{"compound": "BaSrCdAs2", "space_group": "Cmc2_1", "method": "DFT (LDA)", "theoretical band gap [eV]": 0.5}
{"compound": "HgMgZn2SeTe3", "space_group": "Pm", "method": "DFT-HSE06", "theoretical band gap [eV]": 1.1}
{"compound": "Al3GaGeO8", "space_group": "Cm", "method": "DFT-HSE06", "theoretical band gap [eV]": 5.5}
{"compound": "W2TiSi2C5", "space_group": "R3m", "method": "HSE12s+SOC", "theoretical band gap [eV]": 0.0}
{"compound": "RbKNa2MgZn3P4", "space_group": "Cm", "method": "r²SCAN50", "theoretical band gap [eV]": 3.5}
{"compound": "TiNb5", "space_group": "Cmmm", "system": "P = 5 GPa", "method": "r²SCAN+SOC", "theoretical band gap [eV]": 0.0}
{"compound": "SrGaTaO5", "space_group": "C2/c", "method": "M05-2X", "theoretical band gap [eV]": 8.7}
{"compound": "ordered PbS0.5Te0.5", "space_group": "R-3m", "method": "DFT-HSE06", "theoretical band gap [eV]": 0.9}
{"compound": "La3Y3Zn3AlIn2", "space_group": "Imm2", "method": "DFT-HSE06", "theoretical band gap [eV]": 0.0}
{"compound": "Mg4IrCu", "space_group": "I422", "system": "P = 7.5 GPa", "method": "HISS", "theoretical band gap [eV]": 0.0}
{"compound": "Be3CdZn2Te6", "space_group": "P3m1", "method": "DFT-HSE06", "theoretical band gap [eV]": 2.1}
{"compound": "LaIrSi", "space_group": "P4/nmm", "method": "DFT-HSE06", "theoretical band gap [eV]": 0.4, "experiment": "LaIrSi (P213): band gap = 0 eV (a metal, no gap)"}
{"compound": "Ba2NiCu", "space_group": "R3m", "system": "keeping the Ba2PtCu lattice", "method": "DFT (LDA)", "theoretical band gap [eV]": 0.0}
{"compound": "WNbCN", "space_group": "Pmma", "method": "DFT-HSE06", "theoretical band gap [eV]": 0.0}
{"compound": "RbClF2", "space_group": "R-3m", "system": "keeping the KClF2 lattice", "method": "WC", "theoretical band gap [eV]": 3.4}
{"compound": "ordered Ba0.25Sr0.75O", "space_group": "Pm-3m", "method": "DD-PBE0", "theoretical band gap [eV]": 4.9}
{"compound": "ordered MgPbS1.5Se0.5", "space_group": "R3m", "method": "DFT-HSE06", "theoretical band gap [eV]": 1.9}
{"compound": "ZrTe2S", "space_group": "P21/m", "system": "on the lattice of TiTe2S", "method": "vdW-DF-cx", "theoretical band gap [eV]": 0.0}
{"compound": "V2SiSb3", "space_group": "P-4m2", "system": "keeping the Ti2SiSb3 lattice", "method": "HISS+SOC", "theoretical band gap [eV]": 0.0}
{"compound": "Cu2Sb-type manganese aluminum germanide", "space_group": "P4/nmm", "system": "uniaxially strained by -2% along [001]", "method": "DFT-PBEsol", "theoretical band gap [eV]": 0.0, "experiment": "unstrained MnAlGe (P4/nmm): band gap = 0 eV (metallic, no gap)"}
{"compound": "SrMgCuSi2", "space_group": "I-4m2", "system": "keeping the SrMgAuSi2 lattice", "method": "HISS+SOC", "theoretical band gap [eV]": 0.0}
{"compound": "Ba2CoZnN", "space_group": "P4/mmm", "method": "DFT (LDA)", "theoretical band gap [eV]": 0.0}
{"compound": "V4CN3", "space_group": "P2/m", "method": "DFT-HSE06", "theoretical band gap [eV]": 0.0}
{"compound": "H3BOF4", "space_group": "P-1", "system": "P = 6 GPa", "method": "r²SCAN+D3(BJ)", "theoretical band gap [eV]": 9.4}